## tetragonal RbCdClF2 (space group P4mm, No. 99)
HSE06 hybrid DFT results
total magnetic moment per atom: 0.00 μB per atom

## orthorhombic ThFe3Al2 (space group Cmmm, No. 65)
r2SCAN meta-GGA results
maximum local magnetic moment: 2.63 Bohr magnetons
magnetization: 0.84 T
absolute value of the spin polarization at EF: 25 %
FM stabilisation energy against the most favourable competing order: 47 meV per magnetic atom

## tetragonal YPdAgGe2 (space group I-4m2, No. 119)
r2SCAN meta-GGA results
ΔHf: -0.61 eV atom⁻¹

## tetragonal NH4NiF3 (space group I4/mcm, No. 140)
r2SCAN meta-GGA results
calculated Eg: 3.11 eV

## monoclinic ordered Li2Zr0.5Ti0.5O3 (space group C2/m, No. 12)
r2SCAN meta-GGA results
total magnetic moment per atom: 0.00 μB per atom

## CaY2SnTe2 (space group P-3m1)
r2SCAN meta-GGA results
volumetric mass density: 5.28 g cm⁻³
D(EF): 0.10 per eV per atom

## trigonal LiYCu2As2 (space group P-3m1, No. 164)
r2SCAN meta-GGA results
G: 51 GPa
Young modulus: 127 GPa

## monoclinic Cu3MgCoO6 (space group C2, No. 5)
r2SCAN meta-GGA results
total magnetic moment per atom: 0.00 μB per atom

## tetragonal AlV2O4 (space group I41/amd, No. 141)
r2SCAN+U results
mean atomic volume: 10.1 Å³/atom
experiment: AlV2O4 (Fd-3m): volume 9.82 Å³/atom (diffraction)

## L10 TiAl
r2SCAN meta-GGA results
volumetric mass density: 3.86 g cm⁻³
energy relative to competing phases: -22 meV per atom
cohesive energy of the solid: 4.58 eV atom⁻¹
D(EF): 0.76 per eV per atom
experiment: TiAl (L1_0, P4/mmm): cohesive energy 4.51 eV per atom; TiAl (γ, tetragonal, P4/mmm): density 3.84 g/cm³

## tetragonal LaPtAlO (space group P4/nmm, No. 129)
DFT (PBE) results
ΔHf: -1.98 eV atom⁻¹

## rhombohedral Cs3TlBr6 (space group R-3c, No. 167)
r2SCAN+rVV10 results
ΔHf: -1.46 eV atom⁻¹